First-principles data

When AlInN2 (P3m1, trigonal) (-1.5% [0001] uniaxial strain) is calculated with DFT (PBEsol), the a is 3.318 Å, the c is 5.360 Å, the ρ is 5.519 g/cc, the mean nearest-neighbour distance is 1.946 Å, the shortest In nearest-neighbour distance is 2.085 Å and the largest In–ligand distance in the first coordination shell is 2.159 Å.

We ran DFT (PBE) on Co5PtFeMn (Pmmm, orthorhombic) and found that its a is 3.616 Å, its cell length b is 5.125 Å, its c is 5.155 Å, its ρ is 10.44 g/cc, its mean nearest-neighbour distance is 2.489 Å and its shortest Pt nearest-neighbour distance is 2.563 Å.

We ran DFT (PBEsol) on InCuNi2Sb (P3m1, trigonal) and found that its a is 4.155 Å, its c is 5.209 Å, its ρ is 8.903 g/cc and its mean nearest-neighbour distance is 2.515 Å.

We ran DFT (PBEsol) on Mn3FeSi4 (R3) and found that its a is 6.306 Å, its c is 7.691 Å, its ρ is 6.264 g/cc, its mean nearest-neighbour distance is 2.257 Å, its shortest Si nearest-neighbour distance is 2.244 Å and its largest Si–ligand distance in the first coordination shell is 2.773 Å.

We ran DFT-LDA on Cu3Ba2O4Cl2 (I4/mmm, tetragonal) and found that its a is 5.410 Å, its ρ is 5.005 g/cc, its mean nearest-neighbour distance is 2.256 Å, its shortest O nearest-neighbour distance is 1.868 Å and its largest O–ligand distance in the first coordination shell is 1.913 Å. In experiments on it, a = 5.514, c = 13.824 Å (polycrystal, 298 K, XRD Rietveld refinement).

We ran DFT (r2SCAN) on Sn2PbBaO6 (Amm2, orthorhombic) (-1.5% (100) biaxial strain) and found that its a is 8.302 Å, its cell length b is 5.726 Å, its c is 5.757 Å, its ρ is 8.228 g/cc, its mean nearest-neighbour distance is 2.158 Å and its shortest Pb nearest-neighbour distance is 2.454 Å.

We ran DFT (PBEsol) on TaZrC2 (Pmm2, orthorhombic) (-1.5% (001) biaxial strain) and found that its a is 3.169 Å, its cell length b is 4.469 Å, its c is 9.755 Å, its ρ is 10.68 g/cc, its mean nearest-neighbour distance is 2.231 Å and its shortest C nearest-neighbour distance is 2.222 Å.

When antiperovskite InLu3N is calculated with DFT (PBE), the a is 4.692 Å, the ρ is 10.51 g/cc and the mean nearest-neighbour distance is 2.540 Å. In the lab, it shows a = 4.672 Å (diffraction).

We ran DFT (PBEsol) on NiMnF4 (Cmmm, orthorhombic) and found that its a is 6.697 Å, its cell length b is 6.748 Å, its c is 3.157 Å, its ρ is 4.414 g/cc, its mean nearest-neighbour distance is 2.022 Å and its shortest Ni nearest-neighbour distance is 2.000 Å.

We ran DFT (PBE) on CuNiCoMo (I-4m2, tetragonal) and found that its a is 3.589 Å, its c is 7.515 Å, its ρ is 9.505 g/cc, its mean nearest-neighbour distance is 2.538 Å, its shortest Cu nearest-neighbour distance is 2.538 Å and its largest Cu–ligand distance in the first coordination shell is 2.598 Å.

We ran DFT (PBE) on VTaN2 (P3m1, trigonal) (-2% (0001) biaxial strain) and found that its a is 3.033 Å, its c is 5.856 Å, its ρ is 9.255 g/cc, its mean nearest-neighbour distance is 1.903 Å, its shortest Ta nearest-neighbour distance is 2.012 Å and its largest Ta–ligand distance in the first coordination shell is 2.122 Å.

When CuPt-type GaInP2 (-0.75% (0001) biaxial strain) is calculated with DFT (PBE), the a is 4.023 Å, the c is 20.00 Å, the ρ is 4.381 g/cc, the mean nearest-neighbour distance is 2.427 Å, the shortest In nearest-neighbour distance is 2.516 Å and the largest In–ligand distance in the first coordination shell is 2.574 Å.